According to DFT-r2SCAN, ZnO (P42/mnm) (remark: doubtful) has an average high-frequency dielectric constant of 4.202, a mean phonon thermal conductivity κph at a temperature of 300 K of 26.38 W/m·K, a 300 K lattice thermal conductivity (LTC) transverse to the c axis of 24.72 W/m·K, a κL,c(300 K) of 29.70 W/m·K, a κl,avg (300 K, no isotope scattering) of 28.21 W/m·K and an orientationally averaged refractive index in the long-wavelength limit of 2.050. As measured, ZnO (P63mc) has a thermal conductivity of 54 W/(m K) (single crystal, along c, 300 K) and a refractive index of 2.02 (average, white pigment). As measured, ZnO (wurtzite, P63mc) has an electronic permittivity of 3.75, a thermal conductivity of 0.54 W/(cm K) (300 K) and a thermal conductivity of 60 W/(m K) (in the basal plane).
According to MACE-MPA-0 (machine-learned potential), LaOF (P4/nmm) (remark: without LO-TO splitting) has a highest Γ-point phonon frequency of 488 cm^-1.
According to DFT-PBEsol, MgNi2Al (P4/mmm) has a DOS within ~0.2 eV of EF of 0.539 states/eV per atom, an average band velocity magnitude at EF of 4.860 10⁵ m/s, a G_VRH of 53.64 GPa, an isotropic Young's modulus in the Voigt–Reuss–Hill (VRH) scheme of 140.4 GPa, a stiffness matrix element C11 of 160.3 GPa and a stiffness matrix element C12 of 102.9 GPa.
According to PET-OMat-S (machine-learned potential), WMoRu2 (P4/mmm) (remark: without LO-TO splitting) has a highest Γ-point phonon frequency of 205 cm^-1.
According to PET-OMAD-S (machine-learned potential), tetragonal scheelite bismuth vanadate has a mean atomic volume of 12.6 A^3/atom. Experiment gives BiVO4 (Pbcn) a volume of 13.46 Å³/atom (diffraction).
According to LDA (VWN), CoCuAl (P4/nmm) has a magnetic moment per atom of 0.41 μ_B/atom.
At the DFT-PBEsol level, LuSc₅N₆ (P-3m1) shows a heat of formation of -2.04 eV per atom.
According to HSE12s, CuCd₂GaTe₄ (I-4) has a bulk modulus of 45 GPa.